[MACE-MPA-0 (machine-learned potential)] monoclinic SrCo2GeP in Cm: Hill shear modulus = 36.85 GPa, VRH Young's modulus = 93.61 GPa, highest zone-center phonon frequency of the computed cell = 355.5 cm⁻¹, total-energy difference E − E(ordered I4mm) = 1.878 meV atom⁻¹, VRH Poisson's ratio = 0.270, isotropic aggregate VP = 4.440 km s⁻¹
[hybrid DFT (HSE06)] orthorhombic SrHfO3 in Cmcm, ε_[100] = +1%, uniaxial: computed minimum direct band gap = 4.947 eV, energy difference ΔE with respect to the unstrained lattice = 0.454 meV atom⁻¹, uniaxial stress (tension positive) = 0.824 GPa [expt.: SrHfO3 (Pnma): band gap = 6.1 eV (film, spectroscopic ellipsometry)]
[optB86b-vdW] Ni3Fe in I4/mmm, on the lattice of Ni3Al: average vF = 2.344 10⁵ m/s, spin polarisation near the Fermi level = -67.65 %, largest on-site spin moment = 2.793 μB [expt.: unstrained Ni3Fe (Pm-3m): ordered moment = 3 μB (for Fe, ordered alloy, approximate value, neutron scattering)]
[SevenNet-l3i5 (machine-learned potential)] Ga3Al2N3P2 in Cm: heat of formation = -0.49 eV/atom
[hybrid DFT (HSE06)] rhombohedral Pb2Mg5S4Se3 in R3m, constrained to the Hg2Mg5S4Se3 lattice: computed band gap Eg = 1.59 eV
[TASK] rhombohedral CaInBr3 in R3m (remark: doubtful): hole effective mass (harmonic mean over directions) = 3.955 m0
[r2SCAN+D3(BJ)] triclinic C16H4Cl4P4 in P-1 (remark: doubtful): electron effective mass m* = 1.49 m0
[DFT-PBEsol] KO in Cmce, -0.75% uniaxial strain along [100] (remark: doubtful): hole effective mass (harmonic mean over directions) = 3.742 m0
[rev-vdW-DF2] trigonal GeGaSbSe in P3m1: atomic volume = 27.3 Å3/atom
[TASK] trigonal Mg2CdZnS4 in P3m1, +2.4% (0001) biaxial strain, out-of-plane dimension fixed: hole effective mass (harmonic mean over directions) = 0.800 m0
[LDA (VWN)] NbSiSe in P4/nmm, -0.8% biaxial strain in the (001) plane: density of states within about 0.2 eV of the Fermi energy = 0.444 states/eV per atom
[DFT-PBEsol] Sc3GaAl3N7 in R3m: computed band gap Eg = 0.95 eV
[DFT-PBEsol] Cd3S2Se in P63mc: heat of formation = -0.60 eV/atom
[M06-SX] Al2Ga6P2Sb5As in Cm: computed band gap Eg = 0.61 eV
[Stillinger-Weber (force field)] rhombohedral Zn7S5SeTe in R3m: Hill shear modulus = 34.40 GPa, VRH Young's modulus = 92.57 GPa, C11 = 165.4 GPa, C12 = 84.33 GPa, C13 = 68.48 GPa, C33 = 133.8 GPa
[hybrid DFT (HSE06)] La3SnC2 in I4/mmm: computed band gap Eg = 0.00 eV
[DFT-PBEsol] orthorhombic Sn2LaPt in Cmcm: density of states within about 0.2 eV of the Fermi energy = 0.406 states/eV per atom
[DFT (r2SCAN)] tetragonal NaLaTi2O6 in P4/mmm, at p = 10 GPa: cell parameter a = 3.805 angstrom, c = 7.715 angstrom, volumetric mass density = 5.257 g cm⁻³, average nearest-neighbor distance = 2.052 angstrom, shortest Na–neighbor distance in the first coordination shell = 2.691 angstrom, maximum first-shell Na–neighbour separation r_max = 2.794 angstrom
[MN12-SX] 2H-WTe2, ε_[11-20] = +1.5%, uniaxial (remark: doubtful): photon energy at which the absorption coefficient reaches 10 μm⁻¹ = 1.624 eV
[BEEF-vdW] Li2MnCl4 in I-4, spins up-up-down: largest on-site spin moment = 4.432 μB, ΔE vs. the calculation with initially parallel spins = -0.766 meV per Mn atom
[PBEsol+D3] Li2SnF6 in R3, on the lattice of Li2PbF6 (remark: doubtful): hole effective mass (harmonic mean over directions) = 7.620 m0
[hybrid DFT (HSE06)] tetragonal Ru5Mo3 in P4/mmm, constrained to the W5Mo3 lattice: density of states within about 0.2 eV of the Fermi energy = 0.503 states/eV per atom
[DFT (r2SCAN)] selenospinel CuRh2Se4, biaxial ε∥ = -1.5%, (100) plane: computed band gap Eg = 0.00 eV [expt.: unstrained CuRh2Se4 (spinel, Fd-3m): band gap = 0 eV (a metal, no gap)]
[DFT-PBEsol] tetragonal Ni7Pt in P4/mmm: 589 nm reflectivity = 69.92 %, n(589 nm) = 2.340, extinction coefficient at 589 nm = 4.467, n(193 nm) = 1.247, extinction coefficient at 193 nm = 1.945